DFT-PBEsol predicts that TaGa (Cmmm, orthorhombic) has a V/N of 16.3 Å³/atom.

DFT-PBEsol gives ZrFe<sub>2</sub>SrO<sub>6</sub> (Imm2, orthorhombic) a formation enthalpy of -2.25 eV/atom.

rev-vdW-DF2 gives CrSBr (Pmmn, orthorhombic) (+0.8% uniaxial strain along [001]) a maximum first-shell bond length around sulfur of 2.392 angstrom and a mean transverse strain ε<sub>trans</sub> of -0.074 %.

PET-OMat-S (machine-learned potential) gives BiLiCe (F-43m, cubic) a shear modulus (VRH average) of 21.85 GPa, a Young's modulus E in the Hill approximation of 56.72 GPa, a C<sub>11</sub> of 84.98 GPa, a C<sub>12</sub> of 27.77 GPa, a C<sub>44</sub> of 18.23 GPa and a Poisson's ratio ν<sub>H</sub> in the Hill approximation of 0.298.

HSEsol predicts that a sheet of WTe2 has an EA of 3.35 eV.

DFT (LDA) predicts that a two-dimensional (2D) nanosheet of InSbSTe<sub>2</sub> (on the lattice of BiSbSTe2) (remark: doubtful) has an EA of 5.49 eV.

HSE06@PBE gives PbB<sub>2</sub>GeO<sub>6</sub> (R-3, rhombohedral) a computed minimum direct band gap of 5.814 eV.

LAK predicts that Ru<sub>3</sub>PrB<sub>2</sub> (P6/mmm, hexagonal) has a density of states within about 0.2 eV of the Fermi energy of 0.948 states/eV per atom, a spin polarisation in the vicinity of the Fermi level of 42.77 % and a maximum local spin moment of 1.891 μ_B.

DFT (LDA) gives Sb<sub>2</sub>BiClI<sub>2</sub> (Pmc2<sub>1</sub>, orthorhombic) a V/N of 33.1 Å³/atom.

DFT-PBEsol gives GaCuO<sub>2</sub> (R-3m, rhombohedral) (on the lattice of CuAlO2) a low-frequency dielectric constant of 10.1.

DFT-r2SCAN gives Pb<sub>5</sub>C<sub>4</sub>Ge (R3m, rhombohedral) a density of states within about 0.2 eV of the Fermi energy of 0.181 states/eV per atom.

SCAN gives VC (Fm-3m, cubic) (on the lattice of TaC) a density of states within about 0.2 eV of the Fermi energy of 0.744 states/eV per atom, a mean carrier speed at the Fermi energy of 3.732 10⁵ m/s, a spin polarisation in the vicinity of the Fermi level of 30.86 % and a maximum local spin moment of 0.510 μ_B.

rigid-ion Morse (force field) gives ilmenite-type SnZnO<sub>3</sub> an E − E(R32) of 23.16 meV/atom.

PBEsol+SOC gives Ag3Sb (Pmm2) (+2% uniaxial strain along [001]) a density of states within about 0.2 eV of the Fermi energy of 0.295 states/eV per atom and a mean carrier speed at the Fermi energy of 8.882 10⁵ m/s.

DFT (LDA) predicts that CuSb<sub>2</sub>Au (Cmmm, orthorhombic) has a density of states within about 0.2 eV of the Fermi energy of 0.395 states/eV per atom.

PW91 predicts that PdCdP4 (Pc) has a V/N of 19.0 Å³/atom.

MACE-MPA-0 (machine-learned potential) gives NbTi<sub>2</sub>Zr<sub>4</sub>N<sub>7</sub> (R-3m, rhombohedral) (+1% biaxial strain in the (0001) plane) a V/N of 11.4 Å³/atom.

DFT-r2SCAN gives Sn<sub>8</sub>AuCo (C222, orthorhombic) (on the lattice of PdAuSn8) a density of states within about 0.2 eV of the Fermi energy of 0.382 states/eV per atom.

DFT-r2SCAN gives Cu3Au-type Rh<sub>3</sub>Hf a V/N of 15.0 Å³/atom. Experiment gives it a volume of 14.96 Å³/atom (diffraction).

PBEsol+D3(BJ) gives a two-dimensional (2D) nanosheet of Sn<sub>3</sub>CaO<sub>4</sub> (+3% biaxial strain in its plane) a computed minimum direct band gap of 2.413 eV.

WC+SOC predicts that hcp Tc (P6<sub>3</sub>/mmc, hexagonal) (+1.2% uniaxial strain along [1-100]) has a density of states within about 0.2 eV of the Fermi energy of 0.980 states/eV per atom and a mean carrier speed at the Fermi energy of 5.022 10⁵ m/s.

DFT-r2SCAN gives InMnLiF<sub>6</sub> (P321, trigonal) a computed E<sub>CBM</sub> − E<sub>VBM</sub> over the mesh k-points only (may exceed the true E<sub>g</sub>, taken as 0 if below 0.1 eV) of 2.38 eV.

PBE+D3(BJ) gives alpha-AlLiO<sub>2</sub> (R-3m, rhombohedral) (at 12 GPa) a relative permittivity ε<sub>r</sub> (electronic contribution, averaged over directions) of 3.088, a polarization-averaged long-wavelength refractive index of 1.757 and an optical birefringence (extraordinary minus ordinary) of -0.054. In experiments on AlLiO2 (orthorhombic, Pna21) at ambient pressure, the refractive index is 1.604 (at 589 nm, least principal value).

DFT-PBE predicts that BaSrHfTiO6 (F-43m) has a formation enthalpy of -3.19 eV/atom.